DFT results

When Ca2SiC2 (Ibam) is calculated with r²SCAN, the volume is 15 Å³/atom.
We ran r²SCAN on orthorhombic Ga3CsGe3Te2 (Amm2, orthorhombic) and found that its volume is 29 Å³/atom.
When cubic Ir2LiB (Fm-3m, cubic) is calculated with GGA-PBE, the volume is 11 Å³/atom.
When tetragonal MgRa2 (I4/mmm, tetragonal) is calculated with anisotropic Eliashberg theory in PBEsol, with spin-orbit coupling, the superconducting temperature by anisotropic Eliashberg theory, with spin-orbit coupling is 0.0 K.
When rhombohedral Y5C3 (R-3m, rhombohedral) is calculated with r2SCAN+rVV10, the width of the hyperbolic range of photon energy is 0.00 eV, the chroma C* is 6, the lightness L* is 68, the redness a* is -3, the yellowness b* is 5 and the least plasma energy over polarisations is 0.88 eV.
We ran r²SCAN on tetragonal AlLiOS (P4/nmm, tetragonal) and found that its net magnetic moment is 0.0 μB/atom.
When monoclinic Cu3KSe2 (C2/m, monoclinic) is calculated with r2SCAN+rVV10, the formation energy is -0.5 eV/atom.
We ran r²SCAN on cubic AlMgLi2 (F-43m, cubic) and found that its least plasma energy over polarisations is 6.31 eV, its share of sunlight that a flat surface absorbs is 32 %, its plasmonic quality −ε1/ε2 at 250 nm is 2.59, its reflectance at 250 nm is 76 %, its transmittance of daylight through a film 10 nm thick is 13 % and its contrast of the reflectance between polarisations at 250 nm is 0 points.
We ran r²SCAN on orthorhombic IrMgP (Pmc21, orthorhombic) and found that its net magnetic moment is 0.0 μB/atom.
We ran linear response in PBEsol on tetragonal SnZr2 (P4/nmm, tetragonal) and found that its electron-phonon coupling λ is 0.46.
When KY(CO3)F2 (R3m) (start: r²SCAN) is calculated with G0W0@r2SCAN, the least direct gap by G0W0 from r2SCAN is 9.28 eV and the excess of the least direct gap over the band gap by G0W0 from r2SCAN is 0.00 eV.
We ran r²SCAN on orthorhombic HgLi2OF2 (Cmc21, orthorhombic) and found that its formation energy is -2.1 eV/atom.
We ran r2SCAN+rVV10 on triclinic Zn2Li3NaCl8 (P1, triclinic) and found that its net magnetic moment is 0.0 μB/atom.
We ran phonons alone in PBEsol, at 300 K on LuCuZnIn (F-43m) and found that its mean free path of electrons at 300 K is 13.0 nm.
Measurements on BaGe6 (Cmcm) find a volume of 22.73 Å³/atom (293 K, diffraction). When orthorhombic BaGe6 (Cmcm, orthorhombic) is calculated with r2SCAN+rVV10, the volume is 23 Å³/atom.
We ran HSE on cubic perovskite BaSiO3 (Pm-3m) (remark: without LO-TO splitting) and found that its highest zone-center phonon frequency is 543 cm-1.
We ran GGA-PBEsol on tetragonal ThPbSe (P4/nmm, tetragonal) and found that its calculated band gap is 0.0 eV.
When CsBF4 (barite type, Pnma) is measured, the density is 3.305 g/cm³. When tetragonal caesium tetrafluoroborate (CsBF4) (I4/mcm, tetragonal) is calculated with r²SCAN, the density is 3.38 g/cm³, the energy above competing phases is 30 meV/atom and the cohesive energy is 4.96 eV/atom.
When triclinic CaBaCl8 (P-1, triclinic) is calculated with r2SCAN+rVV10, the calculated least direct gap is 2.72 eV.
When orthorhombic potassium trichlorostannate (KSnCl3) (P212121, orthorhombic) is calculated with r2SCAN+rVV10, the density is 3.09 g/cm³, the energy above competing phases is -3 meV/atom and the cohesive energy is 3.34 eV/atom.
When Ca2GaSi3 (R3m) is calculated with r²SCAN, the density is 2.89 g/cm³, the cohesive energy is 3.95 eV/atom and the states at Fermi level is 0.22 per eV per atom.
We ran phonons alone in r2SCAN, at 300 K on tetragonal BiTh2Sb (P4/mmm, tetragonal) and found that its mean free path of electrons at 300 K in r2SCAN is 5.5 nm.
Experiment gives LiInW2O8 (C2/c) a volume of 11.47 Å³/atom (293 K, diffraction). When monoclinic lithium indium tungstate (LiInW2O8) (C2/c, monoclinic) is calculated with r²SCAN, the volume is 12 Å³/atom.
When orthorhombic NiTaP2 (Pnma, orthorhombic) is calculated with r²SCAN, the root-mean-square Fermi velocity is 3.41 10⁵ m/s.
We ran GGA-PBEsol on Ti3HgC (Pm-3m) and found that its logarithmic mean energy of the phonons that couple is 20.8 meV and its product of λ and the phonons' mean square energy is 269 meV².
When orthorhombic potassium trithiostannate (K2SnS3) (Cmc21, orthorhombic) is calculated with r2SCAN+rVV10, the density is 2.82 g/cm³, the energy above competing phases is 32 meV/atom and the cohesive energy is 3.49 eV/atom.
When rhombohedral Bi2SeCl (R-3m, rhombohedral) is calculated with r2SCAN+rVV10, the volume is 31 Å³/atom.
When tetragonal Pb2CsClF4 (P4mm, tetragonal) is calculated with r2SCAN+rVV10, the net magnetic moment is 0.0 μB/atom.
When tetragonal ZnAu3 (I4/mmm, tetragonal) is calculated with r²SCAN, the net magnetic moment is 0.0 μB/atom.
When rhombohedral Mo6NaS8 (R-3, rhombohedral) is calculated with r²SCAN, the density is 5.10 g/cm³, the energy above competing phases is 5 meV/atom, the cohesive energy is 4.79 eV/atom and the states at Fermi level is 0.56 per eV per atom.
We ran r²SCAN on orthorhombic Be4CuAs3 (Ibca, orthorhombic) (remark: without LO-TO splitting) and found that its highest zone-center phonon frequency is 572 cm-1.
When rhombohedral barium samarium tantalate (Ba2SmTaO6) (R-3, rhombohedral) is calculated with r²SCAN, the electronic permittivity is 4.31, the lowest optical vibration at Γ is 21 cm⁻¹, the highest vibration at Γ, with the longitudinal shift is 807 cm⁻¹ and the mean frequency of the polar vibrations is 118 cm⁻¹.